DFT results

MoSeTe in P6_3mc, #186, freestanding sheet, layer count 2 by GLLB-SC => computed band gap 0.93 eV
Al2InAs3 in I-4m2, #119, (1 0 0)-oriented surface, film thickness 8.2 Å by HSE06@PBE => computed band gap 1.67 eV
zirconium disilicide, (110)-oriented film, slab thickness of about 7 Å by DFT-PBEsol => computed band gap 0.00 eV
Pd2AgLi3H4 in Amm2, #38 by DFT-PBEsol => computed band gap 0.00 eV
ScSb3SeTe5, freestanding sheet by DFT-PBEsol => computed band gap 0.68 eV
zinc(II) oxide, (10-10)-oriented surface, film thickness 8.5 Å by PBE0@PBE => computed band gap 3.37 eV [observed: bulk ZnO (P63mc): band gap 3.4 eV (298 K)]
CdLaCsN2 in Cmc2_1, #36 by DFT-PBE => computed band gap 0.83 eV
boron nitride in Fmm2, #42, freestanding sheet, layer count 2 by HSE06@PBE => computed band gap 5.40 eV [observed: BN (hexagonal, P63/mmc): band gap 5.9 eV (monolayer, 298 K, approximate value)]
zirconium nitride fluoride in F-43m, #216 by DFT-PBE => computed band gap 3.24 eV
Ga2AlAs3 in Cm by optB88-vdW => computed band gap 0.74 eV
orthorhombic CaTiO3 in Pnma by GLLB-SC => computed band gap 4.57 eV [observed: band gap 3.5 eV (powder)]
Zr2Se3S3 in Pm, #6 by DFT (LDA) => computed band gap 0.17 eV
In5P3As2 in R3m, #160, (11-20)-oriented surface, film thickness 8.6 Å by DFT-PBE => computed band gap 1.02 eV [observed: In5P3As2 (alloy, F-43m): band gap 0.93 eV (film, 4 K, photoluminescence)]
Cd3ZnSe3S in Pm by HSE06@PBE => computed band gap 1.48 eV
InGaN2 in P-4m2 by DFT-PBE => computed band gap 0.19 eV [observed: In0.5Ga0.5N (alloy, wurtzite, P63mc): band gap 1.75 eV (film, 295 K, optical absorption)]
ZrSb in P213, (001) surface, 5.6 Å film by BLYP => computed band gap 0.00 eV